Computed values

Compound, Symmetry, System, Theory, Remark, Result, measured
COSe, R3m, "biaxial ε_∥ = +3%, (101̄0) plane", rVV10, -, volume per atom 23.2 Å³ per atom, -
C₈H₄N₂, P2₁/c, under 1 GPa, HSE06+D3, -, volume per atom 10.6 Å³ per atom, "C8H4N2 (P21/c) at ambient pressure: volume 11.77 Å³/atom (293 K, diffraction)"
TiVNb₂S₈, P3̄m1, -, r²SCAN+D3(BJ), -, calculated band gap 0.00 eV, -
CdVF₆, Fm3̄m, antiferromagnetic order between adjacent (111) planes, PBEsol, -, mass density 3.468 g/cm3; nearest-neighbor distance averaged over all atoms 1.887 Å, -
Cd3Zn2Se3Te2, Cm, -2.25% uniaxial strain along [100], GW (G0W0 from PBEsol), -, calculated band gap 1.19 eV, -
Ti₄CuTe₈, F4̄3m, -, PET-OMat-S (machine-learned potential), -, bulk modulus B 39 GPa, -
HfSnO₄, Cmmm, -, DD-PBE0, -, calculated band gap 4.62 eV, -
Co₃N, P6₃22, spin-paired calculation, v2-sregTM, -, calculated band gap 0.00 eV, -
V₃Pt₅, P4/mmm, -, HSE06, -, density of electronic states g(E) within roughly 0.2 eV on either side of the Fermi level 0.472 states/eV per atom, -
Ag₂GeO₃, Imm2, -, HSE06, doubtful: it relaxed to a cell whose proportions differ from the given one's by over 8%, volume per atom 15.1 Å³ per atom, -
Cu₂Cr₃NbS₈, R3̄m, -, PBEsol, -, magnetization M 0.54 μB/atom, -
CsHSb2MoO9, P21/c, -, PBEsol, doubtful, directionally averaged hole effective mass (harmonic mean) 6.856 m₀, -